Calculated properties

- Zn2SSe in Pmc21, (010) surface, 20.2 Å film: PBEsol average nearest-neighbor distance 2.343 Å, geometric slab thickness excluding atomic radii 18.32 Å, shortest interatomic contact 2.303 Å
- In$_{2}$ZnSe$_{4}$ in I$\bar{4}$, neutral missing zinc atom (v$_{Zn}$), 35-atom supercell at -1% equibiaxial strain parallel to (001), pure elements as reservoirs: MACE-MPA-0 (machine-learned potential) formation energy 2.65 eV
- ZrHfLi$_{4}$O$_{6}$ in C2: PBE effective mass of electrons 0.76 m_e
- InGaSeS, sheet: r2SCAN effective mass of electrons 0.23 m_e
- Sn$_{2}$S$_{3}$Se in P2$_{1}$/m: PBE+D3(BJ) mean nearest-neighbour (NN) distance of selenium for a coordination number of 3 2.701 Å
- Mn$_{3}$MgLiNaO$_{8}$ in R3m: r2SCAN magnetization M 0.64 μB per atom
- GeSi$_{3}$ in P3m1, magnesium atom occupying a silicon lattice site (Mg$_{Si}$) (next to 1 Ge and 3 Si), 1 out of 27: RPBE (remark: doubtful) substitutional energy 1.64 eV
- Sn$_{2}$VS$_{6}$ in C2/m, sheet, 2L: LDA work function Φ 6.12 eV
- BiSb3S3Te3, neutral S-on-Te antisite (site 1 of 3) in a sheet, 20-atom cell: WC (remark: doubtful) EA 5.00 eV
- PdNiGeSi in Pmn21: LDA a-axis length 3.361 Å, b 5.517 Å, unit-cell parameter c 5.853 Å, theoretical density 8.134 g/cm^3, average nearest-neighbor distance 2.355 Å, shortest interatomic contact 2.322 Å
- β-Si$_{3}$N$_{4}$ in P6$_{3}$/m, (0001) surface plane, 4.4 Å thin film: LAK valence band maximum below the vacuum level 6.00 eV
- L12 AuCu$_{3}$ in Pm$\bar{3}$m: PBEsol average volume per atom 13.0 A^3/atom [lab value: volume = 13.08 Å³/atom (diffraction)]